First-principles data

Q: What does DFT-r2SCAN give for UPtIn (space group #189)?
A: The max. atomic moment is 2.39 μB, the magnetisation μ_0M is 0.00 T, the magnitude of the spin polarization at the Fermi level is 0.0 % and the min(E_non-FM) − E_FM is -6 meV per magnetic atom.
As measured, UPtIn (P-62m) has a saturation moment per atom of 0.0833 μB (Fe2P type, polycrystal, 4.2 K, spontaneous moment).

Task: estimate the DFT-r2SCAN result for CaNiSn (space group #129) (species: O2).
Answer: energy release (−ΔE) on reactive uptake of O2 11.66 eV per molecule and O2 uptake by weight in the first reaction step 1.1 %

Task: estimate the DFT-r2SCAN result for RbMnF4 (space group C2/c).
Answer: atomic volume 15.2 Å3/atom
As measured, RbMnF4 (P21/c) has a volume of 15.33 Å³/atom (293 K, diffraction).

Q: What does DFT-r2SCAN give for scheelite-type PbWO4 (space group I41/a)?
A: The bulk modulus is 76 GPa.
In the lab, PbWO4 (I41/a) shows a bulk modulus of 64 GPa (single crystal, high-pressure single-crystal X-ray diffraction).

Q: What does optB86b-vdW give for OH2Br2Cl (space group P1)?
A: The calculated band gap is 1.82 eV.

Task: estimate the HSE06+D3 result for BiSeBr (space group #62).
Answer: calculated band gap 2.12 eV
Experimentally, BiSeBr (Pnma) has an optical gap of 1.54 eV (light polarised E perpendicular to c).

Q: What does DD-r2SCANH with spin-orbit coupling give for Li2BaP2O7 (space group #35)?
A: The calculated band gap is 8.77 eV.

Task: estimate the DFT-PBE result for Ta3Co2B5 (space group #12).
Answer: magnetization M 0.00 μB per atom

Q: What does DFT-PBE give for BaLaDyMgS5 (space group Cmc21)?
A: The ΔH_f is -2.00 eV per atom.

Task: estimate the DFT-PBE result for Cs5Ag2F8 (space group #71).
Answer: calculated minimum direct band gap 0.90 eV

Q: What does DFT-r2SCAN give for Ce2AlCrO6 (space group Fm-3m)?
A: The volumetric mass density is 6.82 g cm⁻³, the E_hull (compound itself excluded from the hull) is 39 meV per atom and the crystal binding energy relative to isolated atoms is 6.52 eV per atom.

Task: estimate the DFT-r2SCAN result for Rb2Mn3Te4 (space group #72).
Answer: max. atomic moment 4.33 μB, magnetisation μ_0M 0.00 T and min(E_non-FM) − E_FM -205 meV per magnetic atom

Task: estimate the DFT-r2SCAN result for BiThTe (space group #129).
Answer: volumetric mass density 9.97 g cm⁻³, E_hull (compound itself excluded from the hull) -28 meV per atom, crystal binding energy relative to isolated atoms 4.57 eV per atom and density of states at the Fermi energy 0.423 per eV per atom

Q: What does DFT-PBE give for Ba2Lu3F13 (space group #12)?
A: The magnetization M is 0.00 μB per atom.

Task: estimate the DFT-r2SCAN result for AcAuTe (space group Pnma).
Answer: atomic volume 31.9 Å3/atom

Q: What does DFT-PBE give for SrHf(BO3)2 (space group #148)?
A: The ΔH_f is -2.96 eV per atom.

Q: What does PBEsol+DMFT at 600 K with a fixed double counting give for TlNi2Se2 (space group #139) (double counting: fixed, kelvin: 600)?
A: The magnetic-ion character at the poorer band edge in DMFT, set to 0 if gapless or if a wide band determines the gap is 0.0 %.

Task: estimate the r2SCAN+rVV10 result for Rb2CoSe2 (space group Ibam).
Answer: atomic volume 30.9 Å3/atom

Task: estimate the DFT-HSE06 result for BeSiF6 (space group #44).
Answer: calculated band gap 9.56 eV

Task: estimate the DFT-r2SCAN result for Ca2Ni3Be (space group R-3m).
Answer: volumetric mass density 4.94 g cm⁻³, E_hull (compound itself excluded from the hull) 135 meV per atom, crystal binding energy relative to isolated atoms 3.73 eV per atom and density of states at the Fermi energy 0.34 per eV per atom

Q: What does DFT-r2SCAN give for RbMnPdF6 (space group #119)?
A: The max. atomic moment is 3.16 μB, the magnetisation μ_0M is 0.00 T, the magnitude of the spin polarization at the Fermi level is 0.0 % and the min(E_non-FM) − E_FM is -122 meV per magnetic atom.

Task: estimate the DFT-r2SCAN result for Rb2MgF4 (space group #70).
Answer: atomic volume 21.0 Å3/atom

Q: What does r2SCAN+rVV10 give for Cs2BaGe4 (space group #140)?
A: The magnetization M is 0.00 μB per atom.

Q: What does DFT-HSE06 give for ScSeI (space group #59)?
A: The calculated minimum direct band gap is 2.34 eV.